Crystal  Space group  Case  Functional  Remark  Result  expt.
TiRh3  Pm-3m  +3% uniaxial strain along [001]  DFT-HSE06  -  average volume per atom 14 A^3/atom  unstrained TiRh3 (Pm-3m): volume = 13.96 Å³/atom (diffraction)
Br6 Mo1 Na2  R-3  under uniaxial strain of -4.5% in the [11-20] direction  DFT-HSE06  doubtful  calculated energy gap 1.1 eV  -
Cs2 Pd1 Te2  Immm  -  WC  -  average volume per atom 37 A^3/atom  -
ordered Zn0.5Cd0.5Se  Cm  -  DFT-r2SCAN  -  mass per unit volume 5.428 g cm⁻³; mean NN distance 2.507 Å; a 15.39 Å; cell length b 4.151 Å; lattice parameter c 7.249 Å; angle β between the conventional lattice vectors a and c 117.5 °  -